First-principles data

Heusler TiRu₂Al [Fm3̄m] by GGA-PBEsol -> electronic density of states near the Fermi level (within about 0.2 eV) 0.884 states/eV per atom, ⟨vF⟩ 3.373 10⁵ m/s, unscreened plasma energy averaged over polarisation directions 4.916 eV, directionally averaged resistivity–mean free path product 8.020 10⁻¹⁶ Ω m²
rock-salt LaP [Fm3̄m], (001) in-plane biaxial strain of -1.5% by GGA-PBEsol -> elastic strain energy 8.104 meV atom⁻¹, average in-plane stress (tensile positive) -3.264 GPa
ordered Ta₁.₅Nb₀.₅O₅ [Amm2], (001) in-plane biaxial strain of -2.4% by GGA-PBEsol (remark: doubtful) -> d_min(O–first shell) 1.838 Å
post-perovskite CaRhO₃ by LAK -> net magnetization 0.20 μ_B/atom
MnSiCO [Cm], (001) in-plane biaxial strain of -0.75% by GGA-PBE -> mh* (harmonic average over directions) 1.190 m_e, highest spin moment of any atom 4.036 μ_B, elastic strain energy 1.471 meV atom⁻¹, average in-plane stress (tensile positive) -2.618 GPa
FeCoNi2 [Pmm2] by WC -> electronic density of states near the Fermi level (within about 0.4 eV) 0.800 states/eV per atom, spin polarization near EF -48.82 %, highest spin moment of any atom 2.830 μ_B
wurtzite MgTe by HSE06 hybrid DFT -> calculated lowest direct bandgap 3.290 eV [measured: band gap 3.49 eV (β, wurtzite, direct)]
C [Fd3̄m], under 9 GPa by r2SCAN meta-GGA -> mean atomic volume 5.5 Å^3/atom [measured: C (Fd-3m) at ambient pressure: volume 5.67 Å³/atom (diffraction)]
Sc2GaN3 [I4/mmm], -3.6% uniaxial strain along [001], other dimensions held by GGA-PBEsol -> average nearest-neighbor distance 2.074 Å, d_min(N–first shell) 2.071 Å, maximum first-shell bond length around nitrogen 2.211 Å
BSbO₄ [I4̄] by SevenNet-0+D3(BJ) (machine-learned potential) -> bulk modulus B 35 GPa
Zn₅S₃SeTe [C222] by GGA-PBEsol -> electron effective mass 0.13 m_e
HfZr₂CN₂ [C2/m] by GGA-PBEsol -> lattice parameter a 16.79 Å, b-axis lattice constant 3.236 Å, length of lattice vector c 5.608 Å, crystallographic density Dx 9.271 g cm⁻³, average nearest-neighbor distance 2.265 Å, β (conventional cell) 109.5 deg
CdSnN₂ [R3m] by MACE-MPA-0 (machine-learned potential) -> elastic stiffness c44 31.78 GPa, Poisson's ratio (Hill) 0.360, longitudinal wave velocity of the polycrystalline aggregate 5.094 km s⁻¹, transverse wave speed cT in a polycrystalline solid 2.381 km s⁻¹, elastic-constant Debye temperature TD 314.9 K
Ga₂Se₂Te, two-dimensional crystal by revPBE (remark: doubtful) -> work function 4.79 eV
Lu₂ScInN₄ [I4̄m2] by GGA-PBEsol -> elastic-constant Debye temperature TD 527.5 K
Co₂ZrSnH₆ [Amm2] by GGA-PBEsol -> net magnetization 0.05 μ_B/atom